Computed values

With r2SCAN meta-GGA, we obtain for the yttrium copper sulfide Y₃CuS₆ (No. 2) a volume of 22 Å³ per atom.

Calculations on Au₄CuIn intermetallic (No. 216) with r2SCAN meta-GGA yield a volume of 19 Å³ per atom.

Calculations on C₄H₅NO₄Se (No. 2) (under uniaxial strain of +0.8% in the [010] direction) with rVV10 yield a volume of 11 Å³ per atom.

With r2SCAN meta-GGA, we obtain for Zr₈Cu₂GaPd intermetallic (No. 89) a volume of 20 Å³ per atom.

With r2SCAN meta-GGA, we obtain for Y2MnIr4As3 (P-4m2) (remark: not the ground state; doubtful) a volume of 18 Å³ per atom.

Calculations on C10H12N2O8S2 (P-1) (at 2 GPa) with HSE06+D3(BJ) yield a volume of 9 Å³ per atom. As measured, C10H12N2O8S2 (P-1) at ambient pressure has a volume of 10.53 Å³/atom (diffraction).

With r2SCAN meta-GGA, we obtain for BaNiPb₃ intermetallic (No. 107) a volume of 28 Å³ per atom.

Calculations on Ir₄In₃Sn₃ intermetallic (No. 10) with DFT (PBEsol) yield a volume of 19 Å³ per atom.

With MACE-MPA-0 (machine-learned potential), we obtain for the lead iridium bismuth oxide Pb₂IrBiO₆ (No. 148) a volume of 15 Å³ per atom.

Calculations on GeO₄Sn (No. 5) with DFT (PBEsol) yield a volume of 19 Å³ per atom.

With DFT-LDA, we obtain for C₅H₁₆N₂O₁₀P₂ (No. 2) (at p = 1 GPa) a volume of 8 Å³ per atom. When C5H16N2O10P2 (P-1) at ambient pressure is measured, the volume is 8.76 Å³/atom (193 K, diffraction).

Calculations on ClCsO₃ (No. 160) with SCAN yield a volume of 19 Å³ per atom. Experiment gives ClCsO3 (R3m) a volume of 19.67 Å³/atom (298 K, diffraction).

Calculations on CrV3P4 (Pm) (+2% biaxial strain in the (001) plane) with HSEsol yield a volume of 13 Å³ per atom.

With HSE06 hybrid DFT, we obtain for SrCa4Mg (P4/mmm) a volume of 42 Å³ per atom.

With HSE06 hybrid DFT, we obtain for BiGd₄N₄Sb (No. 123) a volume of 22 Å³ per atom.

Calculations on Ba2SrCaS4 (P2/m) with DFT (PBEsol) yield a volume of 28 Å³ per atom.

With HSE06 hybrid DFT, we obtain for CoMn intermetallic (No. 62) a volume of 10 Å³ per atom.

Calculations on Au6BBi2 (Fm-3m) with DFT (PBEsol) yield a volume of 19 Å³ per atom.

With PET-OMat-S (machine-learned potential), we obtain for AuC₂GeHf₄ (No. 187) (-1.5% (0001) biaxial strain) a volume of 16 Å³ per atom.

Calculations on chalcopyrite As₂MgSi with optB86b-vdW yield a volume of 24 Å³ per atom.

Calculations on Hg₄SSe₂Te (No. 160) (-1.5% (101̄0) biaxial strain) with Stillinger-Weber (force field) yield a volume of 28 Å³ per atom.

With DFT (PBEsol), we obtain for Nb₆FeBi₂ intermetallic (No. 189) (-1.5% (112̄0) biaxial strain) a volume of 18 Å³ per atom.

With PET-OMat-S (machine-learned potential), we obtain for the thallium copper indium chloride TlCu₂InCl₆ (No. 148) (under uniaxial strain of -0.75% in the [112̄0] direction) a volume of 29 Å³ per atom.

With DFT (PBEsol), we obtain for ScAgS2 (P3m1) a volume of 20 Å³ per atom.

Calculations on CdPb4Te2Se3 (Cm) with HSE06 hybrid DFT yield a volume of 31 Å³ per atom.

Calculations on MoRuCo intermetallic (No. 194) (under uniaxial strain of +0.75% in the [11̄00] direction) with MACE-MPA-0 (machine-learned potential) yield a volume of 13 Å³ per atom.

Calculations on MnNi₅Pd₂ intermetallic (No. 139) with PET-OMat-S (machine-learned potential) yield a volume of 12 Å³ per atom.

With MACE-MPA-0 (machine-learned potential), we obtain for FeNi₂Al₄ intermetallic (No. 139) a volume of 13 Å³ per atom.

Calculations on C₃Si₃Sn₂ (No. 38) with AM05 yield a volume of 15 Å³ per atom.

Calculations on the lead tin sulfide PbSn₂S₃ (No. 164) (under uniaxial strain of -1.5% in the [11̄00] direction) with DFT (PBEsol) yield a volume of 24 Å³ per atom.

With rVV10, we obtain for 3R-Se₂Ta (at p = 6 GPa) a volume of 21 Å³ per atom. As measured, Se2Ta (P63/mmc) at ambient pressure has a volume of 21.75 Å³/atom (diffraction).

Calculations on Al₂Mo₅ intermetallic (No. 166) with DFT (PBEsol) yield a volume of 15 Å³ per atom.